Calculated properties

CuBi intermetallic (Pmma)
functional: r2SCAN+rVV10
energy of formation: 0.1 eV/atom

Y$_6$Ge$_5$Te (Cmcm)
functional: r2SCAN
bulk modulus: 75 GPa

scheelite-type PbWO4 (I41/a)
functional: r2SCAN
remark: without LO-TO splitting
top optical phonon: 918 cm-1
measured: highest zone-centre phonon = 906 cm⁻¹ (scheelite, 300 K, Raman scattering)

tin disulfide (P$\bar{3}$)
functional: r2SCAN+rVV10
net moment: 0.0 μB/atom